DFT results

LiTlCdO3 in Imm2 was studied in HSE06, where its calculated lowest direct bandgap equals 1.60 eV.
Within r2SCAN, MgH in P-3m1 is found to have a crystal density of 1.70 g/cm3, a cohesion energy of 2.01 eV/atom and a N(EF) of 0.13 per eV per atom.
Within PBEsol, Mg2AuAl3 in P63/mmc is found to have a calculated electronic band gap of 0.00 eV.
YCd2GaS4 in P-3m1 was studied in HSE06, where its formation energy from the elements equals -1.11 eV/atom.
double perovskite Ba2InNbO6 was studied in HSE06, where its net spin moment equals 0.00 Bohr magnetons per atom.
Sc2ON in Pmmn was studied in r2SCAN, where its cell volume per atom equals 11.2 Å³ per atom.
Al4Sb2O9 in P-3c1 was studied in r2SCAN, where its cell volume per atom equals 12.7 Å³ per atom.
Within r2SCAN, ReO3 in P6/mmm (remark: the magnetic order is undecided) is found to have a maximum local magnetic moment of 0.18 Bohr magnetons, a magnetic polarization J of 0.09 T, an unsigned degree of spin polarisation at EF of 69 % and a min(E_non-FM) − EFM of 0.0 meV per magnetic atom.
Within r²SCAN+rVV10, Cs2H(SH) in P4mm is found to have a crystal density of 3.70 g/cm3, a formation energy ΔEcp relative to the most competing phases of 103 meV per atom and a cohesion energy of 2.53 eV/atom.
Bi2CdS4 in C2/m was studied in HSE06, where its calculated electronic band gap equals 2.06 eV.
ordered Rb0.25Li0.75Cl in C2/m was studied in r²SCAN+rVV10, where its net spin moment equals 0.00 Bohr magnetons per atom.
Within r²SCAN+rVV10, NaTlCO3 in C2/m (remark: without LO-TO splitting) is found to have a highest phonon wavenumber at q = 0 (without LO–TO splitting) of 1437 cm-1.
Within PBE against the same mixture, SrIn3Ge in I4mm (compare: mixture) is found to have a PBE decomposition energy Ed (compound minus competing-phase mixture) of 50 meV per atom.
Within r2SCAN, SrNiPF in P4/nmm is found to have a net spin moment of 0.00 Bohr magnetons per atom.
Cs3Mn2GeCl9 in R3m was studied in r²SCAN+rVV10, where its electron DOS mass equals 5.30 mₑ, its lightest principal electron mass equals 4.92 mₑ, its vertical energy gap from the conduction band edge to the next band up equals 0.16 eV, its DOS effective mass md* for holes equals 7.82 mₑ, its hole effective mass in the lightest direction equals 6.16 mₑ and its VB1–VB2 splitting at the VBM equals 0.23 eV.
ZrTiInN in P-3m1 was studied in r2SCAN, where its formation energy from the elements equals -1.19 eV/atom.
Within r²SCAN+rVV10, Lu6SbTe5 in P-3m1 is found to have a cell volume per atom of 27.0 Å³ per atom.
Within r²SCAN+rVV10, Sb2TeSe2 in P-3m1 is found to have a formation energy from the elements of -0.19 eV/atom.
Li2MgSiTe4 in I-4 was studied in r2SCAN, where its crystal density equals 3.88 g/cm3 and its cohesion energy equals 3.08 eV/atom.
Within an independent-particle absorption spectrum (r²SCAN+rVV10, shifted to HSE06's gap), Cu2ZnSnS4 in Pmn21 is found to have an optical anisotropy Δn (589 nm) of 0.263, a refractive index at a wavelength of 589 nm of 2.92 and a calculated energy of the absorption threshold above the fundamental gap of 0.07 eV. In the lab, Cu2ZnSnS4 (I-4) shows a refractive index of 2.812 (at 619.9 nm, 300 K, spectroscopic ellipsometry).
Within PBEsol, BaSrNCl in P21/m is found to have an ε_inf of 5.11, a min. optical phonon freq. (Γ point) of 71 cm-1, a top of the phonon spectrum at Γ with the LO–TO correction applied of 425 cm-1 and a combined spectral width of the hyperbolic regions of 291 cm-1.
Within the Wannier-Mott model (on r²SCAN's masses and permittivity), Zn2NCl in I-42d is found to have a Wannier–Mott exciton Rydberg energy Ry* of 0.113 eV and a Wannier-Mott exciton radius of 13.9 Å.
Within HSE06, Cs3VTe2S2 in Fmm2 is found to have a calculated lowest direct bandgap of 1.99 eV.
Within isotropic Eliashberg theory in PBEsol, Na2HgPb in F-43m is found to have a superconducting critical temperature Tc from the isotropic Eliashberg equations of 0.0 K.
Rb3Cl2 in P-3m1 was studied in PBE, where its smallest unscreened plasma frequency for any polarisation direction equals 0.04 eV, its maximum plasma frequency over all directions equals 2.27 eV, its rms Fermi velocity equals 5.79 10⁵ m/s, its resistivity scaling figure of merit ρ0 × λ equals 82.9 10⁻¹⁶ Ω m², its (ρλ)_min (best transport axis) equals 55.3 10⁻¹⁶ Ω m² and its signed spin polarisation of the current (majority +, minority −) equals 0.0 %.
Y2Au2In in P4/mbm was studied in r2SCAN, where its cell volume per atom equals 23.4 Å³ per atom.
hexagonal LiSrPO4 in P63 was studied in r²SCAN+rVV10, where its formation energy from the elements equals -2.94 eV/atom.
K2CaZrO4 in C2/m was studied in r2SCAN, where its formation energy from the elements equals -2.84 eV/atom.
Within r²SCAN+rVV10, Na2Ba4O in C222 is found to have a cell volume per atom of 49.7 Å³ per atom.
Within r²SCAN+rVV10, Mg3SbI3 in Pm-3m is found to have a net spin moment of 0.00 Bohr magnetons per atom.
BiBr in Cmcm was studied in r²SCAN+rVV10, where its cell volume per atom equals 35.3 Å³ per atom. Experimentally, BiBr (C2/m) has a volume of 33.90 Å³/atom (diffraction).
hexagonal FeInO3 was studied in r²SCAN+U, where its crystal density equals 6.14 g/cm3 and its formation energy ΔEcp relative to the most competing phases equals 12 meV per atom.